DFT results

crystal  symmetry  case  theory  result  experiment
CHI3  P6_3, no. 173  at 3 GPa  HSE06+BSE  binding energy Eb of the lowest-energy direct exciton 0.528 eV; energy of the first bright exciton 2.625 eV  -
KYHfTiO6  F-43m  -  QSGW  calculated band gap Eg 4.88 eV  -
MgHg4SSe4  R3m, no. 160  -  DFT (PBEsol)  atomic volume 27.6 Å3/atom  -
LaGe3  P6_3/mmc, no. 194  -  r²SCAN-L  heat of formation -0.46 eV/atom  -
chromium nitride (CrN)  I4/mmm, no. 139  (110) biaxial strain, ε = -1%  MVS  calculated band gap Eg 0.00 eV  -
VNiGe  P-6m2  -  MS1  calculated band gap Eg 0.00 eV  -
Ga2Al3N5  C2/m, no. 12  -  HSE06 hybrid DFT  calculated smallest valence-to-conduction band gap at the same k-point 4.219 eV  Ga2Al3N5 (alloy, P63mc): band gap = 5.0 eV (film, 10 K, band-edge photoluminescence peak)
TiNi3  P21/m  -  r2SCAN meta-GGA  atomic volume 11.5 Å3/atom  TiNi3 (P63/mmc): volume = 11.67 Å³/atom (diffraction)
ScAg2GaS4  P1, no. 1  -  r2SCAN meta-GGA  atomic volume 22.8 Å3/atom  -
CrFePt6  P4/mmm, no. 123  -  r2SCAN meta-GGA  magnetization M 1.01 μB/atom  -
L12 Fe3Ge  -  +2% axial strain in the [001] direction  MACE-MPA-0 (machine-learned potential)  E_strain 1.306 meV atom⁻¹; uniaxial stress (+ tensile, − compressive) 1.747 GPa  -
Sr5TaSb3O15  P3m1, no. 156  -  DFT (PBEsol)  harmonic average of the effective mass of holes over crystal directions 1.524 m_0  -
AgNi2VS4  P-42m  +2% biaxial strain in the (001) plane  rev-vdW-DF2+SOC  N(E) within ~0.2 eV of EF 0.796 states/eV per atom; largest local spin magnetic moment μ_spin 0.493 μ_B; largest absolute orbital contribution to an atom's magnetic moment 0.056 μ_B  -
BeCu2GeS4  I-4  -1.5% biaxial strain in the (001) plane  MGGAC  median optical excitation energy 6.392 eV  -
Tl4CdHgSi2Se8  P-42m, no. 111  at the lattice parameters of Tl4CdHgSi2Te8  r2SCAN meta-GGA  median optical excitation energy 4.383 eV  -
Mg3La3Pt2Pd  P-62m, no. 189  (0001) biaxial strain, ε = +1%  MS1  atomic volume 23.5 Å3/atom  -